Q: What does hybrid DFT (HSE06) give for trigonal Mg2In2S5 (space group P3m1, trigonal)?
A: The computed least direct gap is 1.56 eV.

Task: estimate the hybrid DFT (HSE06) result for orthorhombic Lu2ZrO5 (space group Pnma, orthorhombic).
Answer: computed least direct gap 4.72 eV and computed band gap with spin-orbit coupling 4.70 eV

Q: What does hybrid DFT (HSE06) give for antiperovskite Sr3SbN (space group Pm-3m, cubic)?
A: The computed least direct gap is 0.97 eV and the computed band gap with spin-orbit coupling is 0.88 eV.
Measurements on it find a band gap of 1.15 eV (powder, diffuse reflectance) and an optical gap of 1.15 eV (at an unstated temperature, by diffuse reflectance, on a powder).

Q: What does hybrid DFT (HSE06) give for BiGaO3 (space group Pcca)?
A: The computed least direct gap is 3.15 eV and the computed band gap with spin-orbit coupling is 2.88 eV.